Task: estimate the CHGNet 0.3.0 (machine-learned potential) result for ZnRuBa2O6 (space group Fm-3m) (+1% [111] uniaxial strain) (remark: not the ground state).
Answer: mean atomic volume 13.7 Å3/atom

Task: estimate the SevenNet-l3i5 (machine-learned potential) result for Co2CaSiSb (space group Fmm2).
Answer: mean atomic volume 17.2 Å3/atom

Task: estimate the HSE result for La4Ga2Al (space group R-3m).
Answer: mean atomic volume 29.8 Å3/atom

Task: estimate the GFN1-xTB (tight binding) result for Al5PAs3Sb (space group R3m).
Answer: mean atomic volume 22.3 Å3/atom

Q: What does vdW-DF2 give for Mg5BaP4 (space group P-3m1)?
A: The mean atomic volume is 23.2 Å3/atom.

Q: What does SG4 give for Ir3HfSc2 (space group P2/m)?
A: The mean atomic volume is 16.6 Å3/atom.

Q: What does r²SCAN give for Pb3Sn3Si2 (space group P3m1) ((0001)-plane biaxial strain: +0.5%)?
A: The mean atomic volume is 33.5 Å3/atom.

Q: What does LDA give for ZnCdGe2As4 (space group I-4)?
A: The mean atomic volume is 23.0 Å3/atom.

Experiment gives NbLi3O4 (C2/m) a volume of 9.39 Å³/atom (20 K, diffraction).
Task: estimate the r²SCAN+D3(BJ)-ATM result for NbLi3O4 (space group I4/mmm).
Answer: mean atomic volume 8.8 Å3/atom

Q: What does rVV10 give for Ge3STe5 (space group P3m1)?
A: The mean atomic volume is 28.0 Å3/atom.

Task: estimate the MACE-MPA-0 (machine-learned potential) result for AlIrRuHf (space group F-43m) (-1% [111] uniaxial strain).
Answer: mean atomic volume 15.4 Å3/atom

Q: What does HSE give for Na2CsAs (space group Fm-3m)?
A: The mean atomic volume is 28.8 Å3/atom.

Q: What does GGA-PBEsol give for CdBeGe2As4 (space group I-4)?
A: The mean atomic volume is 22.2 Å3/atom.

Task: estimate the r²SCAN result for Cs2RbKClF3 (space group Pm).
Answer: mean atomic volume 27.6 Å3/atom

Q: What does HSE06+D3(BJ) give for Zr2SSeTe2 (space group P3m1)?
A: The mean atomic volume is 25.3 Å3/atom.

Q: What does LDA give for V2LaSi2C (space group P4/mmm)?
A: The mean atomic volume is 14.7 Å3/atom.

Task: estimate the PET-OMAD-S+D3(BJ) (machine-learned potential) result for SbAsS3 (space group Pmn21).
Answer: mean atomic volume 20.6 Å3/atom

Task: estimate the PET-MAD-S 1.6 (machine-learned potential) result for Cd2MgTeSe2 (space group C2/m).
Answer: mean atomic volume 24.0 Å3/atom

Task: estimate the r²SCAN result for Sr2BaGa (space group P4mm).
Answer: mean atomic volume 44.3 Å3/atom

Task: estimate the r²SCAN result for NiMgO2 (space group Pmmm) (-4.5% [001] uniaxial strain).
Answer: mean atomic volume 8.9 Å3/atom

Q: What does r²SCAN give for IrGe2 (space group I4/mcm)?
A: The mean atomic volume is 15.9 Å3/atom.

Q: What does HSE give for Fe4HfSi3 (space group P4/mmm) (-1% biaxial strain in the (001) plane)?
A: The mean atomic volume is 11.1 Å3/atom.

Task: estimate the r²SCAN result for AlB3As4 (space group R3m).
Answer: mean atomic volume 15.8 Å3/atom

In experiments on unstrained MnSi (P213), the volume is 11.84 Å³/atom (diffraction).
Q: What does GGA-PBEsol give for B20 MnSi (space group P213) (+0.75% biaxial strain in the (001) plane)?
A: The mean atomic volume is 11.3 Å3/atom.

Task: estimate the r²SCAN result for ZnCdMg2S4 (space group P3m1).
Answer: mean atomic volume 22.6 Å3/atom

Task: estimate the r²SCAN+D3(BJ) result for ZrTi2S3Se3 (space group P3m1) (2 GPa).
Answer: mean atomic volume 20.6 Å3/atom

Experimentally, ZnCu2SiS4 (Pmn21) has a volume of 18.26 Å³/atom (296 K, diffraction).
Task: estimate the PET-OMat-S (machine-learned potential) result for wurtz-kesterite ZnCu2SiS4.
Answer: mean atomic volume 18.4 Å3/atom

Task: estimate the r²SCAN result for Ga6InAs5Sb2 (space group Imm2) (4.5 GPa).
Answer: mean atomic volume 23.7 Å3/atom

Task: estimate the GGA-PBEsol result for Sr2Au3Ga (space group Pmm2).
Answer: mean atomic volume 24.4 Å3/atom

Task: estimate the GGA-PBEsol result for AlIn4P2N3 (space group Imm2).
Answer: mean atomic volume 17.8 Å3/atom

Task: estimate the MACE-MPA-0 (machine-learned potential) result for Ta4GaSi (space group I422).
Answer: mean atomic volume 16.6 Å3/atom

Q: What does r²SCAN+SOC give for Ge4Si3C (space group Pm)?
A: The mean atomic volume is 18.7 Å3/atom.